First-principles data

YSc₂Rh [Pnma, No. 62] by DFT (PBEsol) → bulk modulus 73 GPa
Mg₁₄SnBi [P-6m2, No. 187] by r2SCAN meta-GGA → bulk modulus 42 GPa
Sr3ErRhO6 [R-3c] by r2SCAN+rVV10 → bulk modulus 125 GPa
Cu3Sn [P63/mmc] by r2SCAN meta-GGA → bulk modulus 124 GPa [expt.: Cu3Sn (Pmmn): bulk modulus 113.8 GPa (ultrasonic pulse-echo)]